Computed values

r²SCAN predicts that AuAgSn4 [P4/mmm] has a lattice constant a of 4.748 Å, a lattice constant c of 6.773 Å, a density of 8.480 g/cm³, a mean distance to the nearest neighbour of 2.910 Å and a mean distance from Sn to its 4 nearest neighbours of 2.916 Å.
SevenNet-l3i5 (machine-learned potential) predicts that BaHBrCl [Pm] (under an applied pressure of 4 GPa) (remark: without LO-TO splitting) has a highest zone-center phonon frequency of 4167 cm-1.
PET-OMat-S (machine-learned potential) gives Nb3WB4 [Cm] a formation energy of -0.68 eV/atom.
MS-PBEl gives VMoIrCu [Pmmm] a volume of 13.5 Å³/atom.
HISS gives TiNbP2 [P-3m1] a theoretical band gap of 0.00 eV.
PBEsol gives TlScF6 [R-3] a formation energy of -2.86 eV/atom.
HSEsol+SOC gives Ta2NbMo3 [R-3m] a density of states within about 0.2 eV of the Fermi level of 0.516 states/eV per atom.
In the lab, unstrained CsK2ScP2O8 (P-3m1) shows a volume of 14.72 Å³/atom (293 K, diffraction). HSE06 gives CsK2ScP2O8 [P-3m1] (uniaxial [11-20] strain of -2.4%) a volume of 14.8 Å³/atom.
r²SCAN predicts that K4InI3Br2 [C2/m] (uniaxial [010] strain of +2%) has an energy relative to the unstrained cell of 1.542 meV/atom and a uniaxial stress, positive in tension of 0.576 GPa.
SevenNet-l3i5 (machine-learned potential) gives half-Heusler TaIrGe (biaxially strained by +2.4% in the (110) plane) a volume of 18.6 Å³/atom.
WC predicts that KIrSe2 [P-3m1] has a theoretical smallest direct gap of 1.039 eV.
PET-MAD-S 1.6 (machine-learned potential) gives Be2Mg2Se3Te [R3m] a lowest optical phonon at the zone centre (negative if imaginary) of 32.64 cm⁻¹.
HSE06 predicts that GeSb2Se4 [R-3m] (uniaxial [0001] strain of -2.25%) has a theoretical band gap of 0.27 eV.
vdW-DF-cx gives calcium fluorosilicate [Fm-3m] a shear modulus (Hill average) of 25.73 GPa, a Young's modulus (Hill average) of 68.09 GPa, an elastic constant C11 of 171.5 GPa, an elastic constant C12 of 10.53 GPa and an elastic constant C44 of 8.95 GPa.
PET-OMAD-S (machine-learned potential) gives ScTaP2 [I41/amd] a volume of 16.5 Å³/atom.
PBEsol predicts that V2MoPd [P4/mmm] has a density of states within about 0.2 eV of the Fermi level of 1.133 states/eV per atom, a mean Fermi velocity of 2.867 10⁵ m/s, a shear modulus (Hill average) of 72.80 GPa, a Young's modulus (Hill average) of 196.7 GPa, an elastic constant C11 of 328.5 GPa and an elastic constant C12 of 182.1 GPa.